Q: What does HSE06 give for a (010)-oriented Ir3Co4 surface (P-1) (10.4 Å thin film) (remark: doubtful)?
A: The electron work function is 4.7 eV.

Q: What does PBEsol give for CdVO3 (Pnma)?
A: The largest single-site spin moment (m_max) is 0.741 μ_B.

Task: estimate the r2SCAN result for Hf substituting for Cu (site 1 of 2) in Cu3PS4 (Pmn21) (1 in 12).
Answer: total spin moment ms of the cell 0.999 μ_B and largest single-site spin moment (m_max) 0.199 μ_B

Q: What does HSE06 give for ordered W0.8Mo0.2 (I4/m)?
A: The D(E) averaged from about 0.2 eV below to about 0.2 eV above EF is 0.338 states/eV per atom.

Task: estimate the sX-LDA result for a (11-20)-oriented PbCdSnS3 surface (P3m1) (4.0 Å thin film).
Answer: ionization potential (IP) 5.5 eV

Q: What does r2SCAN give for a neutral tellurium antisite on the selenium site (site 2 of 3) in CdHg4Se3Te2 (Cm) (30 atoms per supercell, pure elements as reference)?
A: The formation energy E_f is 0.1 eV.

Task: estimate the vdW-DF-C09 result for the (10-11) surface of Co2CuSn4 (R-3m) (7.0 Å film).
Answer: D(E) averaged from about 0.2 eV below to about 0.2 eV above EF 0.750 states/eV per atom

Task: estimate the r2SCAN+D3(BJ)-ATM result for a (100)-oriented Pt2AuGa2 surface (P4/mbm) (14.8 Å thin film).
Answer: electron work function 4.9 eV

Task: estimate the MACE-MPA-0 (machine-learned potential) result for Hf5In3 (P4/mmm).
Answer: Hill-averaged shear modulus GH 46.69 GPa, modulus of elasticity (Hill average) 120.4 GPa, single-crystal elastic constant C11 179.3 GPa, single-crystal elastic constant C12 47.32 GPa, single-crystal elastic constant C13 77.39 GPa and single-crystal elastic constant C33 108.4 GPa

Q: What does r2SCAN give for a substitutional lead impurity at the titanium site in Ba2TiNbO6 (Fm-3m) (substituted fraction x = 1/4) (remark: doubtful)?
A: The D(E) averaged from about 0.4 eV below to about 0.4 eV above EF is 0.132 states/eV per atom.

Task: estimate the HSE06 result for a (11-20)-oriented V3Mo2 surface (R-3m) (6.3 Å thin film).
Answer: electron work function 4.8 eV

Q: What does LDA give for a substitutional arsenic impurity at the phosphorus site (6-fold site) in MgFe6P4 (P-6m2) (substituted fraction x = 1/12) (remark: doubtful: it includes the strain energy of another functional's geometry)?
A: The substitutional energy is 1.2 eV.

Q: What does LDA give for a (11-20)-oriented MgCdZn2Te4 surface (R3m) (8.8 Å thin film)?
A: The electron affinity χ is 3.6 eV.

Task: estimate the r2SCAN+D3(BJ) result for MgScCu2 (Fm-3m).
Answer: volume 16 Å³/atom

Q: What does HSE06 give for a (110)-oriented Y5Ru4Ni surface (P4/mmm) (7.1 Å thin film) (remark: doubtful: it includes the strain energy of another functional's geometry)?
A: The γ_surf is 1.7 J m-2.

Q: What does PBEsol give for a (111)-oriented Ag3ZnIn8 surface (Pm-3m) (11.3 Å thin film)?
A: The electron work function is 4.1 eV.

Task: estimate the TPSS result for Mo3TeSSe4 (Cm) (remark: doubtful: it includes the strain energy of another functional's geometry).
Answer: formation energy -0.6 eV atom⁻¹

Task: estimate the SCAN result for WAlO4 (Cmmm) (remark: doubtful: the average over energy may be far from the value at the Fermi level itself, and can even change the other way).
Answer: D(E) averaged from about 0.4 eV below to about 0.4 eV above EF 0.165 states/eV per atom

Task: estimate the r2SCAN+SOC result for a neutral scandium monovacancy (site 3 of 3) in Sc5BiTe4 (Immm) (30 atoms per supercell, pure elements as reference) (remark: doubtful: it includes the strain energy of another functional's geometry).
Answer: formation energy E_f -0.2 eV

Q: What does r2SCAN give for a (010)-oriented Ta3W2C5 surface (Immm) (6.6 Å thin film)?
A: The D(E) averaged from about 0.2 eV below to about 0.2 eV above EF is 0.520 states/eV per atom.

Task: estimate the HSE06 result for a substitutional hafnium impurity at the yttrium site in Mg3Y3CuSi2 (P-62m) (substituted fraction x = 1/9).
Answer: D(E) averaged from about 0.4 eV below to about 0.4 eV above EF 0.318 states/eV per atom

Q: What does HSE06 give for HC2N3 (Cmc21)?
A: The unit-cell parameter a is 7.604 Å, the unit-cell parameter b is 4.471 Å, the c lattice constant is 4.018 Å, the crystal density is 3.260 g/cc, the average nearest-neighbour interatomic distance is 1.304 Å and the minimum interatomic distance is 1.020 Å.
Measurements on it find a = 7.618, b = 4.483, c = 4.038 Å (powder, synchrotron X-ray diffraction, on the paper's own axes).

Q: What does HSE06 give for Cd substituting for In in Hf6PdIn2 (P-62m) (1 in 6)?
A: The D(E) averaged from about 0.4 eV below to about 0.4 eV above EF is 0.687 states/eV per atom.

Q: What does PBEsol give for the (010) surface of CeSi (Pnma) (5.8 Å film)?
A: The D(E) averaged from about 0.2 eV below to about 0.2 eV above EF is 3.946 states/eV per atom, the spin polarisation near the Fermi level is 73.46 % and the largest single-site spin moment (m_max) is 0.885 μ_B.

Task: estimate the r2SCAN result for Hf substituting for La (site 2 of 2) in CaLa2ZrO6 (R3) (1 in 6).
Answer: theoretical largest energy gap near the Fermi level 3.599 eV and theoretical HOMO-LUMO energy gap ΔEHL 0.804 eV

Q: What does PBEsol give for a substitutional calcium impurity at the palladium site in TaPd (P4/nmm) (substituted fraction x = 1/16)?
A: The D(E) averaged from about 0.4 eV below to about 0.4 eV above EF is 0.734 states/eV per atom.

Q: What does r2SCAN+D3(BJ) give for Hf2VS6 (R-3)?
A: The volume is 21 Å³/atom.

Task: estimate the PBEsol result for Rh3Pt7 (C2/m).
Answer: formation energy 0.0 eV atom⁻¹

Task: estimate the HSE06 result for a substitutional silver impurity at the titanium site (site 1 of 2) in D024 TiPt3 (substituted fraction x = 1/8).
Answer: D(E) averaged from about 0.4 eV below to about 0.4 eV above EF 0.402 states/eV per atom

Task: estimate the vdW-DF2 result for Ca3MoO6 (R-3).
Answer: theoretical largest energy gap near the Fermi level 2.561 eV and theoretical HOMO-LUMO energy gap ΔEHL 2.561 eV

Task: estimate the PET-OMat-S (machine-learned potential) result for Zr6RuSe2 (P-62m).
Answer: bulk modulus B 114 GPa

Q: What does HSE12 give for the (100) surface of Mg2Zn3Al2 (C2/m) (9.1 Å film)?
A: The D(E) averaged from about 0.2 eV below to about 0.2 eV above EF is 0.206 states/eV per atom.